Calculated properties

HSE06 gives Li substituting for Zn in Zn2TiO4 in Fd-3m (1 in 8) (remark: doubtful: the moment doesn't fit the electron count, so bands are partly filled on this k-mesh) a calculated widest gap near the Fermi level of 4.850 eV, a calculated gap between filled and empty levels of 0.000 eV, a net spin moment of the cell of 0.502 μB and a largest spin moment on one atom of 0.078 μB. When undoped Zn2TiO4 (cubic inverse spinel, Fd-3m) is measured, the optical gap is 3.56 eV (direct Tauc plot, phase assigned within multiphase powder, diffuse reflectance Tauc plot).
HSE06 predicts that a neutral Al interstitial in La3CdAlS7 in P63 (24-atom cell) has a calculated widest gap near the Fermi level of 1.570 eV and a calculated gap between filled and empty levels of 0.000 eV.
AM05 predicts that zirconium incorporated on the titanium sublattice in Hf2TiGeO8 in Pmmm (1 in 4) has a calculated widest gap near the Fermi level of 1.530 eV and a calculated gap between filled and empty levels of 1.530 eV.
HSE06 predicts that Zn4SSe2Te in R3m has a calculated widest gap near the Fermi level of 1.342 eV and a calculated gap between filled and empty levels of 1.342 eV.
DD-r²SCANH predicts that ordered Sc0.375In0.375Ga0.25N in Pm has a calculated widest gap near the Fermi level of 2.703 eV and a calculated gap between filled and empty levels of 2.703 eV.
HSE06 predicts that In2GaP2As in Pm has a calculated widest gap near the Fermi level of 1.152 eV and a calculated gap between filled and empty levels of 1.152 eV.
LDA gives a neutral O vacancy (site 3 of 6) in ZrTiGe4O12 in C2 (36-atom cell) a calculated widest gap near the Fermi level of 1.647 eV and a calculated gap between filled and empty levels of 1.647 eV.
PBEsol predicts that a neutral Al-on-P antisite in In2Al2PSb3 in P-4m2 (32-atom cell) has a calculated widest gap near the Fermi level of 0.339 eV and a calculated gap between filled and empty levels of 0.000 eV.
HSE06 predicts that Ga substituting for Zn (site 2 of 2) in Zn2SiO4 in R-3 (1 in 12) has a calculated widest gap near the Fermi level of 4.517 eV and a calculated gap between filled and empty levels of 0.000 eV. Measurements on undoped Zn2SiO4 (willemite, R-3) find a band gap of 5.4 eV.
PBEsol predicts that a neutral O vacancy (next to 3 Cd, 1 Mg and 2 Zn) in MgCd2ZnO4 in P2/m (32-atom cell) has a calculated widest gap near the Fermi level of 0.989 eV and a calculated gap between filled and empty levels of 0.989 eV.
vdW-DF-cx gives SiC in P3m1 a calculated widest gap near the Fermi level of 1.706 eV and a calculated gap between filled and empty levels of 1.706 eV. When SiC (α (wurtzite), P63mc) is measured, the band gap is 3.3 eV (indirect).
DD-r²SCANH predicts that a neutral Hf vacancy in CsRbAg2HfSe4 in P2 (36-atom cell) has a calculated widest gap near the Fermi level of 1.661 eV, a net spin moment of the cell of 2 μB and a largest spin moment on one atom of 0.476 μB.
evGW0@PBEsol predicts that Sn substituting for Si in Cu2HgSiS4 in Pmn21 (1 in 4) has a calculated widest gap near the Fermi level of 0.840 eV and a calculated gap between filled and empty levels of 0.840 eV.
HSE06 gives cobalt incorporated on the chromium sublattice in Ba2CrNbO6 in Fm-3m (1 in 4) (remark: not the ground state; doubtful) a calculated widest gap near the Fermi level of 1.431 eV.
HSE06 gives BaB2GeO6 in R-3 a calculated widest gap near the Fermi level of 6.138 eV and a calculated gap between filled and empty levels of 6.138 eV.
r²SCAN gives zinc incorporated on the indium sublattice in InPS2Se2 in P1 (1 in 6) a calculated widest gap near the Fermi level of 2.286 eV and a calculated gap between filled and empty levels of 0.000 eV.
HSE06 gives selenium incorporated on the oxygen sublattice (site 3 of 8) in triclinic BiTaO4 (1 in 16) a calculated widest gap near the Fermi level of 3.124 eV and a calculated gap between filled and empty levels of 3.124 eV. Experiment gives undoped BiTaO4 (P-1) a band gap of 2.77 eV (powder, UV-visible diffuse reflectance).
LAK gives germanium incorporated on the carbon sublattice (site 1 of 2) in NaLaC2O6 in Pmc21 (1 in 8) a calculated widest gap near the Fermi level of 4.751 eV and a calculated gap between filled and empty levels of 4.751 eV.
r²SCAN gives CsMg2Zn2As3 in P-4m2 a calculated widest gap near the Fermi level of 1.359 eV and a calculated gap between filled and empty levels of 1.359 eV.
sX-LDA predicts that platinum incorporated on the iridium sublattice (site 2 of 2) in Mg3IrO6 in R-3 (1 in 4) (remark: not the ground state; doubtful) has a calculated widest gap near the Fermi level of 0.605 eV, a calculated gap between filled and empty levels of 0.386 eV, a net spin moment of the cell of 3.002 μB and a largest spin moment on one atom of 1.892 μB.
RS-DDH gives germanium incorporated on the aluminum sublattice in MnAlF5 in Cmcm (1 in 6) (remark: doubtful: the run may have ended in a false, metastable or unconverged electronic or spin state) a calculated widest gap near the Fermi level of 4.126 eV, a calculated gap between filled and empty levels of 4.126 eV and a net spin moment of the cell of 29 μB.
HSE06 gives TlCuSe in P4/nmm a calculated widest gap near the Fermi level of 0.432 eV and a calculated gap between filled and empty levels of 0.432 eV. Experimentally, TlCuSe (P4/nmm) has a band gap of 0.56 eV (polycrystal, doped, Arrhenius fit of Hall carrier density).
B3PW91 predicts that Ag3In2GaSe6 in C2 has a calculated widest gap near the Fermi level of 1.395 eV and a calculated gap between filled and empty levels of 1.395 eV.
N12-SX gives carbon incorporated on the nitrogen sublattice (next to 1 Al and 2 Si) in SrAlSiN3 in P21 (1 in 24) a calculated widest gap near the Fermi level of 2.753 eV, a calculated gap between filled and empty levels of 1.757 eV, a net spin moment of the cell of 1 μB and a largest spin moment on one atom of 0.333 μB.
HSE06 gives potassium incorporated on the calcium sublattice in CaF2 in Fm-3m (6.25% K) a calculated widest gap near the Fermi level of 9.076 eV, a net spin moment of the cell of 1 μB and a largest spin moment on one atom of 0.079 μB. Experiment gives undoped CaF2 (Fm-3m) a band gap of 11.8 eV.
B1WC gives AgIn3As2Te2 in P-4m2 a calculated widest gap near the Fermi level of 0.418 eV and a calculated gap between filled and empty levels of 0.418 eV.
DD-RSH-CAM predicts that neutral interstitial manganese in K3MnH5 in I4/mcm (36-atom cell) (remark: not the ground state; doubtful) has a calculated widest gap near the Fermi level of 1.949 eV.
HSE06 predicts that a neutral copper interstitial defect in Ga3P2As in Cc (36-atom cell) has a calculated widest gap near the Fermi level of 1.633 eV and a calculated gap between filled and empty levels of 0.000 eV.
WC gives lithium incorporated on the magnesium sublattice (site 3 of 3) in ordered Mg0.75Zn0.25O in C2/m (1 in 12) a calculated widest gap near the Fermi level of 2.399 eV and a calculated gap between filled and empty levels of 0.000 eV.
HSE06 predicts that Cu2CdO4 in I41/a has a calculated widest gap near the Fermi level of 1.805 eV and a calculated gap between filled and empty levels of 1.805 eV.
HSE06 predicts that ordered In0.25Ga0.25Al0.5N in P-42c has a calculated widest gap near the Fermi level of 3.346 eV and a calculated gap between filled and empty levels of 3.346 eV.
HSE06 predicts that a neutral Se interstitial in orthorhombic Ga2Se3 in Imm2 (45-atom cell) has a calculated widest gap near the Fermi level of 1.070 eV and a calculated gap between filled and empty levels of 1.070 eV. In the lab, undoped Ga2Se3 (phase not stated) shows a band gap of 1.98 eV.